Sr₂RhO₄ (strontium rhodium oxide) in I4/mmm, at 9 GPa / LDA / net spin moment 0.00 μB/atom
Li2CoGeO4 in P2/m / LDA / net spin moment 0.37 μB/atom
Ti₃Fe₅P₄ (titanium iron phosphide) in Pm / PBE / net spin moment 0.00 μB/atom
VSnS₄ (vanadium tin sulfide) in P3m1, (0001) biaxial strain, ε = -1.5% / LDA+U / net spin moment 0.17 μB/atom
L12 Ni3Mn in Pm-3m / LDA / net spin moment 1.00 μB/atom [measured: saturation moment per atom = 1.1 μB (Cu3Au(L1_2) type, ordered, extrapolated to 0 K, highest reported value)]
La₄CuCrO₈ (lanthanum copper chromium oxide) in P4/mmm / PBE+U / net spin moment 0.00 μB/atom
MgFeAs (magnesium iron arsenide) in Pnma / PBE / net spin moment 0.00 μB/atom
NiFe in P-6m2, -1.6% uniaxial strain along [1-100] / PBE / net spin moment 1.59 μB/atom [measured: unstrained Fe0.5Ni0.5 (alloy, Fm-3m): saturation moment per atom = 1.65 μB (magnetisation)]
WReS2Se2 in P3m1 / PBE / net spin moment 0.03 μB/atom
Fe₃TlS₃ (iron thallium sulfide) in P6₃/m / PW91 / net spin moment 0.86 μB/atom
Mg₄CdCuO₆ (magnesium cadmium copper oxide) in P2/m / LDA / net spin moment 0.08 μB/atom
Fe-Co-Ni compound FeCo₂Ni in P4/mmm / optB88-vdW / net spin moment 1.59 μB/atom